First-principles data

Task: estimate the PET-OMat-S (machine-learned potential) result for HgCd₂S₂Se (P3m1) (remark: without LO-TO splitting).
Answer: highest optical phonon frequency at Γ 270 cm-1

Task: estimate the LDA result for alpha-germanium monotelluride (R3m) (remark: without LO-TO splitting).
Answer: highest optical phonon frequency at Γ 120 cm-1
As measured, GeTe (R3m) has a highest zone-centre phonon of 122 cm⁻¹ (rhombohedral, A1 mode, Raman).

Task: estimate the PET-MAD-S 1.6 (machine-learned potential) result for ScLuF6 (P2/m) (remark: without LO-TO splitting).
Answer: highest optical phonon frequency at Γ 521 cm-1

Task: estimate the PBE result for V₂PtP₂Br₂ (C2/m) (remark: without LO-TO splitting).
Answer: highest optical phonon frequency at Γ 426 cm-1

Q: What does PET-MAD-S 1.6 (machine-learned potential) give for rutile stannic oxide (P4₂/mnm) (remark: without LO-TO splitting)?
A: The highest optical phonon frequency at Γ is 760 cm-1.
When it is measured, the highest zone-centre phonon is 773 cm⁻¹ (rutile (cassiterite), Raman).

Q: What does PBE give for vacancy-ordered double perovskite Cs2PdCl6 (Fm-3m) (remark: without LO-TO splitting)?
A: The highest optical phonon frequency at Γ is 317 cm-1.
As measured, Cs2PdCl6 (Fm-3m) has a highest zone-centre phonon of 338 cm⁻¹ (powder, far-infrared ATR peak).

Q: What does PET-MAD-S 1.6 (machine-learned potential) give for TiZr₂HfN₄ (C2/m) (remark: without LO-TO splitting)?
A: The highest optical phonon frequency at Γ is 548 cm-1.

Q: What does PET-OMat-S (machine-learned potential) give for MnFe (P4/mmm) (-4.5% biaxial strain in the (100) plane, other dimensions held) (remark: without LO-TO splitting)?
A: The highest optical phonon frequency at Γ is 280 cm-1.

Q: What does PBEsol give for MoN (molybdenum mononitride) (P6₃/mmc) (remark: without LO-TO splitting)?
A: The highest optical phonon frequency at Γ is 614 cm-1.

Task: estimate the PBEsol result for TiK₃F₇ (P4/mbm) (remark: without LO-TO splitting).
Answer: highest optical phonon frequency at Γ 640 cm-1

Task: estimate the PET-OMAD-S (machine-learned potential) result for beta′-AgZn (Pm-3m) (remark: without LO-TO splitting).
Answer: highest optical phonon frequency at Γ 162 cm-1

Q: What does PBE give for rock-salt lead(II) telluride (Fm3̄m) (biaxially strained by -1.5% in the (110) plane, cell otherwise fixed) (remark: without LO-TO splitting)?
A: The highest optical phonon frequency at Γ is 48 cm-1.
When unstrained PbTe (rocksalt, Fm-3m) is measured, the highest zone-centre phonon is 31.46 cm⁻¹ (296 K, inelastic neutron scattering).

Q: What does PBEsol give for HgSr (Pm3̄m) (remark: without LO-TO splitting)?
A: The highest optical phonon frequency at Γ is 91 cm-1.

Q: What does PBEsol give for AuLi₂P (P6₃/mmc) (biaxially strained by +2.4% in the (0001) plane, cell otherwise fixed) (remark: without LO-TO splitting)?
A: The highest optical phonon frequency at Γ is 429 cm-1.

Q: What does PBEsol give for wurtzite boron nitride ((101̄0) biaxial strain, ε = +0.5%) (remark: without LO-TO splitting)?
A: The highest optical phonon frequency at Γ is 1110 cm-1.
Experimentally, unstrained BN (hexagonal, AA' stacking, P63/mmc) has a highest zone-centre phonon of 1367 cm⁻¹ (infrared spectroscopy).

Q: What does vdW-DF-cx give for Cu₂CN₂ (I4/mmm) (remark: without LO-TO splitting)?
A: The highest optical phonon frequency at Γ is 1946 cm-1.